First-principles data

With GGA-PBEsol, we obtain for a neutral phosphorus self-interstitial in GaP (32-atom cell) (remark: doubtful) a total spin moment per cell of 0.001 μ_B and a maximum site-projected spin moment of 0.000 μ_B.

Calculations on nitrogen replacing carbon (site 4 of 5) in trigonal SiC (P3m1) (5% N) with HSE (remark: doubtful) yield a total spin moment per cell of 0.500 μ_B and a maximum site-projected spin moment of 0.008 μ_B.

With r2SCAN+D3(BJ), we obtain for a two-dimensional structure of paraguanajuatite (Bi2Se3) (1 layer) a cleaving energy of 0.31 J m-2.

In experiments on MoB2 (P6/mmm), the volume is 8.27 Å³/atom (diffraction). Calculations on alpha-MoB2 (P6/mmm) with GGA-PBEsol yield a mean atomic volume of 8.6 Å3/atom.

Calculations on the NaCl-type GaN (0 0 1) surface (12.7 Å film) with GGA-PBEsol yield a mean nearest-neighbour distance of 2.095 Å, a z_max − z_min of the slab's atomic positions of 10.57 Å and a separation of the closest pair of atoms of 2.065 Å.

Calculations on a slab cut parallel to the (111) plane of GdPt3 (about 9 Å thick, with Sc for the outermost Gd) with r²SCAN yield a work function of 4.85 eV.

With PET-MAD-S 1.6 (machine-learned potential), we obtain for a neutral barium vacancy defect in ThCr2Si2-type BaRu2As2 (25-atom cell, from the pure elements) a formation enthalpy of 3.48 eV.

With GGA-PBE, we obtain for the rock-salt LiH (1 1 0) surface (18.3 Å film) a valence band maximum below the vacuum level of 4.17 eV.

Calculations on the FeB-type YPt (1 0 0) surface (Pnma) (10.4 Å film) with WC+SOC yield a density of states within about 0.2 eV of the Fermi energy of 0.647 states/eV per atom.

With PBE+D4, we obtain for the orthorhombic InS (0 0 1) surface (7.9 Å film) an electron affinity χ of 4.21 eV.

With GGA-PBE, we obtain for a (110) film of AlP (about 12 Å thick, with N for the outermost P) a calculated E_gap of 0.59 eV.

With WC, we obtain for the (001) surface of karrooite (MgTi2O5) (Cmcm) (5.0 Å film) (remark: doubtful: it includes the strain energy of another functional's geometry) a surface energy γ of 1.43 J m-2.

With GGA-PBEsol, we obtain for the CsCl-type LiPb (1 1 0) surface (12.6 Å film) (remark: doubtful: it includes the strain energy of another functional's geometry) a surface energy γ of 0.55 J m-2.

With r2SCAN+SOC, we obtain for the orthorhombic InGaAlSb3 (1 0 0) surface (Imm2) (4.4 Å film) (remark: doubtful: it includes the strain energy of another functional's geometry) a surface energy γ of 0.45 J m-2.

With revTPSS, we obtain for iron replacing molybdenum (site 1 of 3) in orthorhombic NbMo3S8 (Pmm2) (1 in 6) a density of states within about 0.4 eV of the Fermi energy of 0.379 states/eV per atom, a spin polarization ratio near the Fermi energy of 17.14 %, a total spin moment per cell of 1.456 μ_B and a maximum site-projected spin moment of 1.275 μ_B.

Calculations on orthorhombic AlInGaPSb2 (C222_1) with DFT-LDA (remark: doubtful: the gap is so narrow that the bands may be inverted) yield a harmonic mean of the directional hole effective masses of 0.080 mₑ.